Calculated properties

Formula, Space group, System, Method, Remark, Result, lab value
InAl3P2As2, "R3m, #160", at 6 GPa, GGA-PBEsol, -, volume 21 Å^3/atom, -
ZrPtS3Te, "P3m1, #156", -, r2SCAN+D3(BJ), -, a 3.719 angstrom; c-axis lattice parameter 11.46 angstrom; density ρ 6.174 g/cc; mean nearest-neighbour distance 2.542 angstrom; minimum distance from Pt to its nearest neighbors 2.467 angstrom; distance from Pt to its farthest first-shell neighbor 2.600 angstrom, -
HZO, "P2_1/m, #11", -, HSE06+BSE, -, lowest direct exciton binding energy 0.543 eV; lowest optically allowed excitonic transition energy 5.596 eV; index of refraction at 589 nm (excitons included) 2.208, -
Na2LiRhH6, "P-3m1, #164", +0.8% equibiaxial strain in (0001), AM05, -, strain energy per atom 0.158 meV per atom; mean biaxial stress (tension positive) 0.431 GPa, -
PdCoSi2, "P2_1, #4", -, optB88-vdW, -, density of states within about 0.2 eV of the Fermi energy 0.426 states/eV per atom, -
kesterite Ag2ZnSiS4, -, -, DFT-LDA, -, m_e* 0.19 mₑ, -
AlBN2, P-4m2, +0.75% shear strain between [100] and [001], PBEsol on HSE06 bands + spin-orbit coupling, -, "electron mobility (directional average, 300 K) 667.1 cm²/(V s); μ_p at 300 K (isotropic average) 91.68 cm²/(V s)", -
Mg5SSe4, "R3m, #160", -, GGA-PBEsol, -, formation energy from the elements -1.2 eV/atom, -
ZrCu2Ni2Ga, "Imm2, #44", +0.5% equibiaxial strain in (001), GGA-PBEsol, -, density of states within about 0.2 eV of the Fermi energy 0.705 states/eV per atom; strain energy per atom 0.382 meV per atom; mean biaxial stress (tension positive) 0.959 GPa, -
Zr6PtAl2, "P-62m, #189", -, PET-OMAD-S (machine-learned potential), without LO-TO splitting, ω_max(Γ) 303 cm-1, -
PdCuZn4, "C2/m, #12", -, GGA-PBEsol, -, electrical resistivity at 300 K 7 μΩ·cm, -
CGe2Si5, "P3m1, #156", under +1.5% shear between [11-20] and [1-100], r²SCAN, -, frequency of the lowest Γ-point optical mode (negative values denote imaginary frequencies) 77.38 cm-1, -
Ni6SiGa, "P4/mmm, #123", -, GGA-PBEsol, -, formation energy from the elements -0.4 eV/atom, -
KIrS2, "P-3m1, #164", -, r²SCAN, -, hole effective mass (harmonic mean over directions) 0.956 mₑ, -
LaAgOSe, P4/nmm, -, DFT-LDA, -, calculated energy band gap 1.0 eV, -
Hf2CN, "Pmma, #51", cell parameters taken from Nb2CN, rev-vdW-DF2, -, calculated energy band gap 0.0 eV, -
Ni2Ge, P63/mmc, -1% biaxial strain in the (11-20) plane, PET-OMat-S (machine-learned potential), -, frequency of the lowest Γ-point optical mode (negative values denote imaginary frequencies) 85.66 cm-1, -
HfAu6Ga, "P4/mmm, #123", -, GGA-PBEsol, without LO-TO splitting, ω_max(Γ) 136 cm-1, -
SrAu4Ag, F-43m, -, GGA-PBEsol, -, frequency of the lowest Γ-point optical mode (negative values denote imaginary frequencies) 50.84 cm-1; total EPC strength λ 0.337; electronic MFP λ_e (T = 300 K) 10.37 nm, -
Hg2PdCu3, "P-3m1, #164", -, r²SCAN, -, volume 15 Å^3/atom, -
FeIr3, P4/mmm, +1.5% biaxial strain in the (001) plane, vdW-DF-C09, -, density of states within about 0.4 eV of the Fermi energy 1.089 states/eV per atom; maximum atom-resolved spin moment 2.351 μB, -
SnTiGe2Te2, "P4mm, #99", -, r²SCAN, -, density of states within about 0.2 eV of the Fermi energy 0.425 states/eV per atom, -
kesterite-type CZTS, -, +3.6% equibiaxial strain in (001), r²SCAN, without LO-TO splitting, ω_max(Γ) 328 cm-1, "unstrained Cu2ZnSnS4 (I-4): highest zone-centre phonon = 352 cm⁻¹ (single crystal, polarised Raman scattering)"
ScV2Al4, "I4/mmm, #139", -, WC, -, formation energy from the elements -0.4 eV/atom, -
WPtCd, P4/nmm, -1.5% biaxial strain in the (001) plane, r²SCAN, -, out-of-plane strain normal to (001) 1.307 %, -
Mo2AlC MAX phase, -, -, r2SCAN+SOC, -, formation energy from the elements -0.2 eV/atom, -
L12 Ni3Ge, Pm-3m, -, GGA-PBEsol, without LO-TO splitting, ω_max(Γ) 297 cm-1, -
gamma-nitrogen, -, at 1 GPa, rVV10, -, calculated lowest direct band-gap energy E_dir 6.645 eV, "N2 (Pa-3): optical gap = 8.5 eV (film, 6 K, VUV absorption)"
Be2SeTe, "P-4m2, #115", -, r²SCAN, -, a 3.833 angstrom; c-axis lattice parameter 5.406 angstrom; density ρ 4.695 g/cc; mean nearest-neighbour distance 2.315 angstrom; average distance d_avg from Be to the 4 nearest atoms 2.347 angstrom, -
MoRh, P4/mmm, -, GGA-PBEsol, -, K_0 299 GPa, -
YSI, "R-3m, #166", -, r2SCAN+D3(BJ), -, volume 31 Å^3/atom, -
MgGe2, "R-3m, #166", -, vdW-DF2, -, volume 24 Å^3/atom, -